First-principles data

- Ti$_{3}$CoB$_{2}$ in P3m1, no. 156: r2SCAN meta-GGA E$_{form}$ -0.49 eV per atom
- Bi$_{2}$O$_{3}$ in R$\bar{3}$c, no. 167: r2SCAN+rVV10 cell volume per atom 15.8 A^3/atom; vs experiment: Bi2O3 (P-421c): volume = 16.91 Å³/atom (diffraction)